* tetragonal TiCoNi$_2$ (P4/mmm, no. 123), +2% biaxial strain parallel to (001): SevenNet-l3i5 (machine-learned potential) atomic volume 11.9 Å3/atom
* monoclinic AuSbTe (C2/m, no. 12): r2SCAN atomic volume 28.9 Å3/atom
* cubic Laves phase TaCo$_2$: PET-OMat-S (machine-learned potential) atomic volume 12.6 Å3/atom; vs experiment: volume = 12.59 Å³/atom (diffraction)
* Mo2Co3Al (Cmmm), at 4 GPa: PBEsol atomic volume 12.0 Å3/atom
* tetragonal MnIr$_2$Al$_3$ (P4/mmm, no. 123), -2.4% biaxial strain parallel to (110): PBEsol atomic volume 12.6 Å3/atom
* orthorhombic ordered ScZn$_{2.5}$Hg$_{0.5}$ (Amm2, no. 38): MACE-MPA-0 (machine-learned potential) atomic volume 17.5 Å3/atom
* monoclinic TiSn$_2$S$_4$Se$_2$ (Cm, no. 8): rev-vdW-DF2 atomic volume 23.3 Å3/atom
* orthorhombic LiMgFeO$_3$ (Imm2, no. 44), uniaxial [001] strain of +0.75%: PET-OMat-S (machine-learned potential) atomic volume 9.4 Å3/atom
* rhombohedral HfPtNi$_2$Al$_4$ (R3m, no. 160): PBEsol atomic volume 14.5 Å3/atom
* orthorhombic Pb$_3$SnSeTe$_2$S (Pmm2, no. 25), Pmm2 ordering, 46% unlike pairs: PET-OMat-S (machine-learned potential) atomic volume 31.5 Å3/atom
* MnFe2Al4 (R-3m), at 5 GPa: PET-OMat-S (machine-learned potential) atomic volume 13.0 Å3/atom
* monoclinic C$_7$H$_8$S (P2$_1$, no. 4): HSE06+D3 atomic volume 10.6 Å3/atom
* orthorhombic Ga$_2$AlSb$_3$ (F222, no. 22): PET-OMat-S (machine-learned potential) atomic volume 24.0 Å3/atom
* monoclinic digallium trisulfide (Cc, no. 9), +1.2% biaxial strain parallel to (001): PET-OMat-S (machine-learned potential) atomic volume 23.4 Å3/atom; vs experiment: unstrained Ga2S3 (Cc): volume = 21.34 Å³/atom (294 K, diffraction)
* trigonal ordered In$_{0.5}$Sc$_{0.5}$N (P-3m1, no. 164), P-3m1 ordering, 50% unlike pairs: N12 atomic volume 13.8 Å3/atom
* rhombohedral CuGaSi$_2$O$_6$ (R3, no. 146): HSE06 atomic volume 8.9 Å3/atom
* orthorhombic TiAlN$_2$ (Pmmn, no. 59): r2SCAN atomic volume 10.5 Å3/atom
* orthorhombic NbCoNi$_2$Si$_5$ (Imm2, no. 44): r2SCAN atomic volume 13.6 Å3/atom
* rhombohedral Y$_2$MnZrS$_6$ (R3, no. 146), +1.6% biaxial strain parallel to (10-10): PET-OMat-S (machine-learned potential) atomic volume 23.3 Å3/atom
* trigonal Cd$_3$Zn$_3$Se$_5$Te (P3m1, no. 156): SevenNet-l3i5 (machine-learned potential) atomic volume 27.8 Å3/atom
* triclinic Au$_5$AsS$_4$ (P-1, no. 2): PET-MAD-S 1.6 (machine-learned potential) atomic volume 20.7 Å3/atom
* HfTiO4 (P-421m), +0.5% biaxial strain in the (001) plane: PBEsol atomic volume 11.4 Å3/atom
* Sc4Fe (I4/m), +3% uniaxial strain along [001]: r2SCAN atomic volume 21.3 Å3/atom
* trigonal ordered Mg$_{0.5}$Cd$_{0.5}$S (P3m1, no. 156): PBEsol atomic volume 23.7 Å3/atom
* triclinic C$_4$H$_{12}$I$_4$N$_2$ (P-1, no. 2), at 6 gigapascals: PBEsol atomic volume 11.1 Å3/atom; vs experiment: C4H12I4N2 (P-1) at ambient pressure: volume = 14.31 Å³/atom (85 K, diffraction)
* tetragonal Sr$_2$OTe (P4/nmm, no. 129): OFR2 atomic volume 26.5 Å3/atom
* cubic Cu$_3$Si (tricopper silicide) (Fm-3m, no. 225): TM atomic volume 11.5 Å3/atom
* tetragonal ordered Ga$_2$SiTe$_{0.5}$Se$_{0.5}$ (I-4, no. 82), at 1 gigapascals: PBEsol atomic volume 24.2 Å3/atom
* tetragonal MoPt$_2$Cu (I4/mmm, no. 139): PBEsol atomic volume 14.1 Å3/atom
* Sr2MgH6 (P-3m1), -1% uniaxial strain along [11-20]: PBEsol atomic volume 11.6 Å3/atom
* tetragonal Ba$_3$Hf$_2$O$_7$ (I4/mmm, no. 139): SevenNet-l3i5 (machine-learned potential) atomic volume 16.2 Å3/atom
* rhombohedral ordered Ge$_{0.5}$Si$_{0.5}$C (R3m, no. 160), at 1.5 gigapascals: r2SCAN+rVV10 atomic volume 11.8 Å3/atom